Crystal & Symmetry & Case & Method & Remark & Result & measured \\
\hline
layered alpha-lithium aluminate & - & ε$_{biax}$ = +2.4% in the (0001) plane & DFT-LDA & - & mean high-frequency relative permittivity 3.158; zero-frequency electronic refractive index (directional average) 1.777; birefringence (n$_{e}$ − n$_{o}$) -0.074 & unstrained LiAlO2 (orthorhombic, Pna21): refractive index = 1.615 (at 589 nm, greatest principal value) \\
Ge1 Si2 Sn1 & P-6m2, no. 187 & - & DFT (PBEsol) & - & V/N 24 Å³/atom & - \\
GeC & - & sheet, +1.6% uniaxial strain along a shortest lattice vector, other dimensions held & GFN1-xTB (tight binding) & without LO-TO splitting & top zone-centre optical mode 770 cm^-1 & - \\
Ca1 Ge2 Sn1 & P4/mmm, no. 123 & - & PET-OMAD-S (machine-learned potential) & - & frequency of the lowest Γ-point optical mode (negative values denote imaginary frequencies) -60.55 cm^-1 & - \\
zirconium disulfide (ZrS$_{2}$) & P-3m1, no. 164 & external pressure of 3 GPa & GFN1-xTB (tight binding) & doubtful: it relaxed to a cell whose proportions differ from the given one's by over 8% & bulk modulus B$_{0}$ 59 GPa & ZrS2 (P-3m1): bulk modulus = 32.7 GPa (powder, synchrotron XRD without pressure medium) \\
CdSnO3 & Cm & -1% biaxial strain in the (100) plane & HSE06@PBE & - & calculated smallest valence-to-conduction band gap at the same k-point 1.905 eV & unstrained CdSnO3 (Pnma): optical gap = 3.0 eV (at an unstated temperature) \\
MgTiO3 & P4mm & - & r2SCAN meta-GGA & doubtful: two programs disagree under PBEsol & birefringence (n$_{e}$ − n$_{o}$) -0.052 & - \\
B7 C1 Cr1 V1 & Pm, no. 6 & ε$_{biax}$ = +2.25% in the (001) plane & AM05 & - & calculated band gap 0.0 eV & - \\
titanium (Ti) & Im-3m, no. 229 & external pressure of 10 GPa & MACE-MPA-0 (machine-learned potential) & - & V/N 16 Å³/atom & Ti (Im-3m) at ambient pressure: volume = 17.68 Å³/atom (298 K, diffraction) \\
Ba2 Cd1 Ge2 O7 & P-42$_{1}$m, no. 113 & lattice fixed to that of Ba$_{2}$ZnGe$_{2}$O$_{7}$ & AM05 & - & directionally averaged hole effective mass (harmonic mean) 1.633 mₑ & - \\
Ru1 W1 & P-6m2, no. 187 & - & DFT (PBEsol) & without LO-TO splitting & top zone-centre optical mode 168 cm^-1 & - \\
fcc Ca & Fm-3m & -1% uniaxial strain along [001] & DFT (PBEsol) & - & DOS within ~0.2 eV of E$_{F}$ 1.312 states/eV per atom & - \\
Cu1 O4 Sn3 & P4mm, no. 99 & ε$_{biax}$ = -0.8% in the (001) plane & PBE+D3(BJ) & - & V/N 16 Å³/atom & - \\
1T-vanadium ditelluride & P-3m1, no. 164 & - & DFT (PBE) & doubtful & V/N 27 Å³/atom & VTe2 (C2/m): volume = 24.47 Å³/atom (diffraction) \\
In2Ga3NAs4 & R3m & - & DFT (PBEsol) & - & lattice parameter a 3.976 Å; unit-cell edge length c 49.28 Å; ρ$_{calc}$ 5.555 g/cm^3; average distance from each atom to its closest neighbor 2.364 Å & - \\
Cu1 Ti1 & P-6m2, no. 187 & external pressure of 1.5 GPa & r2SCAN meta-GGA & - & volumetric change -1.263 % & - \\
sodium bismuth sulfide (NaBiS$_{2}$) & R-3m, no. 166 & external pressure of 4.5 GPa & PBE0 & - & calculated smallest valence-to-conduction band gap at the same k-point 2.822 eV & NaBiS2 (alloy, Fm-3m): band gap = 1.4 eV (nanostructure, optical absorption) \\
Cd1 Hg1 S1 Te1 & P3m1, no. 156 & - & DFT (PBE) & - & bulk modulus B$_{0}$ 40 GPa & - \\
Cd2 Hg1 S3 & I-4m2, no. 119 & ε$_{biax}$ = -2% in the (001) plane & Stillinger-Weber (force field) & - & V/N 24 Å³/atom & - \\
N5 Nb3 Ti2 & C2/m, no. 12 & - & DFT (PBEsol) & - & enthalpy of formation -1.5 eV per atom & - \\
LaCrO3 & P63/mmc & - & DFT-LDA & doubtful: it includes the strain energy of another functional's geometry & enthalpy of formation -2.7 eV per atom & LaCrO3 (Pnma): formation enthalpy = -1536 kJ/mol (298.15 K, from solid-state cell emf measured at 875-1175 K) \\
Nb2 O10 Ta1 V1 & Pm, no. 6 & +1.5% uniaxial deformation along [100], cell otherwise fixed & r²SCAN+D3(BJ) & doubtful & effective mass of electrons 1.48 mₑ & - \\
SbB3N4 & Pmm2 & - & rev-vdW-DF2 & - & DOS within ~0.2 eV of E$_{F}$ 0.218 states/eV per atom & - \\
InGaSbAs & Pmm2 & - & PET-OMat-S (machine-learned potential) & - & V/N 30 Å³/atom & - \\
NaIn2 & I4/mmm & - & MACE-MPA-0 (machine-learned potential) & - & enthalpy of formation -0.1 eV per atom & - \\
titanium orthosilicate (TiSiO$_{4}$) & Cmmm, no. 65 & uniaxial strain ∥ [100]: -1.5% & DFT (PBE) & doubtful & static dielectric constant ε$_{0}$ 77 & Ti0.5Si0.5O2 (alloy): static permittivity = 23 (sol-gel film calcined at 600 C, 0.5 kHz to 13 MHz, approximate) \\
W2MoO9 & Cmmm & +1.5% uniaxial strain along [001], other dimensions held & DFT (PBEsol) & - & average distance from each atom to its closest neighbor 1.908 Å; minimum first-shell distance around O 1.897 Å; maximum first-shell bond length around oxygen 1.930 Å & - \\
Hf1 O4 W1 & Pmn2$_{1}$, no. 31 & - & CHGNet 0.3.0 (machine-learned potential) & doubtful: it relaxed to a cell whose proportions differ from the given one's by over 8% & V/N 13 Å³/atom & - \\
germanium selenide (GeSe) & - & 2D form, biaxial in-plane strain ε = -1% & HSE06@PBE & - & electron affinity (EA) 3.1 eV & - \\
Fe2 Se1 Te1 & - & 2D form & DFT (PBE) & doubtful & DOS within ~0.2 eV of E$_{F}$ 0.404 states/eV per atom; spin polarization ratio near the Fermi energy -30.07 % & - \\
Ge5 Si3 & P3m1, no. 156 & uniaxial strain ∥ [1-100]: +1.6% & DFT (PBEsol) & - & lattice parameter a 3.987 Å; unit-cell edge length c 25.82 Å; ρ$_{calc}$ 4.224 g/cm^3; average distance from each atom to its closest neighbor 2.411 Å; minimum first-shell distance around Ge 2.396 Å; maximum first-shell bond length around germanium 2.476 Å & - \\
O4 Ti1 V1 & Cmmm, no. 65 & uniaxial strain ∥ [010]: -1% & MACE-MPA-0 (machine-learned potential) & - & V/N 11 Å³/atom & - \\